First-principles data

ScTi3Ag4 (I4mm, no. 107) (constrained to the Zr3ScAg4 lattice) was studied in DFT (PBEsol), where its theoretical bandgap energy equals 0.0 eV.

Within DFT-LDA, AuCl (I4_1/amd, no. 141) is found to have a theoretical bandgap energy of 1.6 eV.

Within r2SCAN+D3(BJ), hcp Au (P63/mmc) (-1% uniaxial strain along [11-20]) is found to have a theoretical bandgap energy of 0.0 eV. Experiment gives unstrained Au (phase not stated) a band gap of 0 eV (a metal, no gap).

Al2B3N5 (I-4m2, no. 119) (at a pressure of 8 GPa) was studied in DFT (PBEsol), where its theoretical bandgap energy equals 2.3 eV.

Hf2Ge (I4/mcm, no. 140) was studied in r2SCAN+rVV10+SOC, where its theoretical bandgap energy equals 0.0 eV. When it is measured, the band gap is 0 eV (metallic, no gap).

NiRh3Si8 (Pm-3m, no. 221) was studied in DFT (PBEsol), where its theoretical bandgap energy equals 0.0 eV.

Within HSE06 hybrid DFT, Ga2Al2BN5 (Imm2, no. 44) is found to have a theoretical bandgap energy of 4.2 eV.

Within DFT (PBEsol), BiGaF6 (R-3, no. 148) (constrained to the BiInF6 lattice) (remark: doubtful: a control may not isolate what it is meant to, or may not be quite as described) is found to have a theoretical bandgap energy of 4.3 eV.

Ga3AlN3Sb (Cm) (-1.2% biaxial strain in the (001) plane) was studied in HSE06 hybrid DFT (remark: doubtful), where its theoretical bandgap energy equals 0.3 eV.

Within DD-RSH-CAM, SrSnCl6 (Fm-3m, no. 225) is found to have a theoretical bandgap energy of 6.0 eV.

TaNbGe (I4mm, no. 107) (constrained to the TaNbSn lattice) was studied in SOGGA, where its theoretical bandgap energy equals 0.0 eV.

Within HSE06 hybrid DFT, NiMgZn5 (P4/mmm) (on the lattice of NiAgZn5) is found to have a theoretical bandgap energy of 0.0 eV.

Within vdW-DF-C09, Ba4Ag (Pm-3m, no. 221) is found to have a theoretical bandgap energy of 0.0 eV.

ordered Hf0.5Ti0.5Zn2 (Pmmm, no. 47) was studied in SOGGA, where its theoretical bandgap energy equals 0.0 eV.

Within N12-SX, Mg3Zn3S2Te3Se (Cm, no. 8) (-1% strain applied along the [010] axis) is found to have a theoretical bandgap energy of 2.5 eV.

Within CAM-B3LYP, Cu2SiO3 (Cmc2_1, no. 36) ((100)-plane biaxial strain: +0.8%) is found to have a theoretical bandgap energy of 6.0 eV.

Within HSE06 hybrid DFT, Al6P3As2Sb (Pmm2, no. 25) is found to have a theoretical bandgap energy of 1.4 eV.

Within DFT-LDA, Ga2AlAsSb2 (I-4m2, no. 119) is found to have a theoretical bandgap energy of 0.0 eV.

Within HSE06+D3(BJ), TeSe2 (C2, no. 5) ((010)-plane biaxial strain: -2.25%) is found to have a theoretical bandgap energy of 1.1 eV.

V2CuS4 (Imm2, no. 44) (at a pressure of 20 GPa) was studied in OFR2, where its theoretical bandgap energy equals 0.0 eV. Measurements on V2CuS4 (spinel, Fd-3m) at ambient pressure find a band gap of 0 eV (a metal, no gap).

Within HSE06 hybrid DFT, ordered Mg0.75Hg0.25S (Cmmm, no. 65) is found to have a theoretical bandgap energy of 1.2 eV.

Cu2HgSiSe4 (I-42m) (-4.5% biaxial strain in the (001) plane, other dimensions held) was studied in OFR2, where its theoretical bandgap energy equals 0.5 eV.

Zr2Ga (I4/mcm, no. 140) was studied in HISS, where its theoretical bandgap energy equals 0.0 eV. In experiments on it, the band gap is 0 eV (C16, a metal, no gap).

SrGeF (R-3m, no. 166) was studied in DFT-LDA, where its theoretical bandgap energy equals 0.6 eV.

Within PBEsol+DMFT, TaNb2C2 (P4/mbm, no. 127) is found to have a theoretical bandgap energy of 0.0 eV.

Within HSE06 hybrid DFT, TaMnIrRh (Pmmm, no. 47) (remark: doubtful: it relaxed to a cell whose proportions differ from the given one's by over 8%) is found to have a theoretical bandgap energy of 0.0 eV.

Within HSE06 hybrid DFT, Zr8Co3Ni (P422, no. 89) is found to have a theoretical bandgap energy of 0.0 eV.

CdB2O4 (Cccm, no. 66) (-0.8% strain applied along the [100] axis) was studied in PBEsol0+SOC, where its theoretical bandgap energy equals 5.5 eV.

Cs3RbAuI2Cl (Pm, no. 6) was studied in HSE06 hybrid DFT, where its theoretical bandgap energy equals 3.9 eV.

Within r2SCAN meta-GGA, PrAuSn (P6_3mc, no. 186) (constrained to the PrAuGe lattice) is found to have a theoretical bandgap energy of 0.0 eV.

MoGaO4 (Cmmm, no. 65) was studied in DFT-LDA, where its theoretical bandgap energy equals 0.0 eV.

Sr2YAgS4 (P2/m, no. 10) (constrained to the Sr2YAgSe4 lattice) was studied in HSE06 hybrid DFT, where its theoretical bandgap energy equals 2.3 eV.